Simulation summary

Calculations on La2S5Zr (Pnma) with BLYP yield an E_f of -2.04 eV per atom.

In experiments on Na2O3S (P-3), the formation enthalpy is -1100.8 kJ/mol, or -1.9015 eV/atom (298 K). Calculations on Na2O3S (P-3) with PET-MAD (a learned potential that was trained on r2SCAN), at its own relaxed structure and not DFT's yield an E_f of -1.82 eV per atom.

Calculations on HgPt (P4/mmm) with HSEsol yield an E_f of -0.16 eV per atom.

Experiment gives S2Sn (P-3m1) a formation enthalpy of -40 kcal/mol (298 K). Calculations on berndtite (S2Sn) (P-3m1) with PET-OMATPES (a learned potential that was trained on r2SCAN), at its own relaxed structure and not DFT's yield an E_f of -0.48 eV per atom.

When Ga3Rh (P42/mnm) is measured, the formation enthalpy is -179 kJ/mol, or -0.465 eV per atom (by direct synthesis calorimetry). With RPA, we obtain for Ga3Rh (P4_2/mnm) (structure from r2SCAN relaxation) an E_f of -0.44 eV per atom.

Experimentally, Rh3Th7 (P63mc) has a formation enthalpy of -757.3 kJ/mol, or -0.7849 eV/atom (hexagonal, 298 K). With r2SCAN+rVV10, corrected for spin-orbit coupling, we obtain for Rh3Th7 (P6_3mc) an E_f of -0.60 eV per atom.

With revPBE+D3, we obtain for reedmergnerite (BNaO8Si3) an E_f of -2.58 eV per atom.

With r2SCANh, we obtain for LaVI5O16 (P21/c) an E_f of -1.01 eV per atom.

With r2SCAN0, we obtain for Ta2NiS5 (Cmcm) an E_f of -1.12 eV per atom.

Calculations on LiInS2 (Pna21) with PBE+D3 yield an E_f of -0.98 eV per atom.

Calculations on NaO6Si2V (C2/c) with r2SCAN yield an E_f of -2.83 eV per atom.

When Al3V (I4/mmm) is measured, the formation enthalpy is -111 kJ/mol (at 298 K, by calorimetry). Calculations on D022 Al3V with vdW-DF-cx yield an E_f of -0.28 eV per atom.

As measured, Ge3N4 (phase not stated) has a formation enthalpy of -15.1 kcal/mol (298 K). With HSE06, we obtain for γ-Ge3N4 (Fd-3m) an E_f of 0.03 eV per atom.

As measured, I4Te (phase not stated) has a formation enthalpy of -45.18 kJ/mol (298.15 K, vapour pressure). With r2SCANh, we obtain for I4Te (I4_1/amd) an E_f of -0.13 eV per atom.

In experiments on BrLi (Fm-3m), the formation enthalpy is -83.9 kcal/mol (NaCl type, 298 K). Calculations on rock salt BrLi (Fm-3m) (structure from r2SCAN relaxation) with RPA yield an E_f of -1.78 eV per atom.

Calculations on BaO5Sm2Zn (Pnma) with revPBE yield an E_f of -2.63 eV per atom.

In the lab, I2Mo (Cmce) shows a formation enthalpy of -105 kJ/mol. With HSE06, corrected for spin-orbit coupling, we obtain for I2Mo (Cmce) (remark: it relaxed far from the starting structure) an E_f of -0.49 eV per atom.

In the lab, B8Na2O13 (P21/c) shows a formation enthalpy of -5902.8 kJ/mol (298 K). Calculations on B8Na2O13 (P2_1/c) with PET-OMat (a learned potential that was trained on PBE), at its own relaxed structure and not DFT's yield an E_f of -2.41 eV per atom.

When C2La (I4/mmm) is measured, the formation enthalpy is -17 kcal/mol (298 K). Calculations on tetragonal C2La with HSE06 yield an E_f of -0.21 eV per atom.

Calculations on Ba2Cu3NaS5 (C2/m) with LAK yield an E_f of -1.20 eV per atom.

Calculations on Ag2O2Pd (Immm) with rev-vdW-DF2 yield an E_f of -0.28 eV per atom.

With optB88-vdW, we obtain for Ge2Na2Se6Zn (I4/mcm) an E_f of -0.62 eV per atom.

Measurements on FeCO3 (R-3c) find a formation enthalpy of -740.57 kJ/mol (siderite, 298 K). Calculations on siderite (FeCO3) (R-3c) with r2SCAN+U yield an E_f of -1.61 eV per atom.

Experimentally, CoGa3 (P42/mnm) has a formation enthalpy of -117.6 kJ/mol (powder, 298 K, direct synthesis calorimetry). With vdW-DF2, we obtain for CoGa3 (P4_2/mnm) an E_f of -0.09 eV per atom.